Simulation summary

Formula	Space group	System	Method	Remark	Result	lab value
Al1 Ce3 N1	Pm-3m	-	AM05	-	volume 21.9 Å³/atom	-
chalcopyrite CuGaS2	I-42d	-	HSE	-	computed band gap 2.15 eV	band gap 2.5 eV (chalcopyrite, 298 K)
Al1 Cu1 Ni1	Imma	-	EAM (force field)	doubtful: it relaxed to a cell whose proportions differ from the given one's by over 8%	bulk modulus 86 GPa	-
As1 B4 N2 P1	P3m1	sheared by +0.75% between the [11-20] and [0001] axes	HSE	doubtful	computed smallest direct gap 0.605 eV	-
Cd1 N1 Y3	Pmmm	-	GGA-PBEsol	-	lowest optical phonon at the zone centre (negative if imaginary) 63.37 cm⁻¹	-
Li3VO4	I-42m	-	GAM	-	computed band gap 3.80 eV	Li3VO4 (Pmn21): optical gap 3.87 eV (single crystal, UV-visible transmission edge)
In1 La1 Se3	P21/m	-	r²SCAN	-	hole mass (harmonic mean over directions) 0.768 m_e; shear modulus (Hill average) 11.46 GPa; Young's modulus (Hill average) 31.32 GPa; Poisson's ratio (Hill average) 0.367; longitudinal speed of sound in a polycrystal 3.160 km/s	-
Be1 Cd3 Se2 Te2	Cmm2	-	GGA-PBEsol	-	longitudinal speed of sound in a polycrystal 3.649 km/s; transverse speed of sound in a polycrystal 1.822 km/s; elastic Debye temperature 201.2 K	-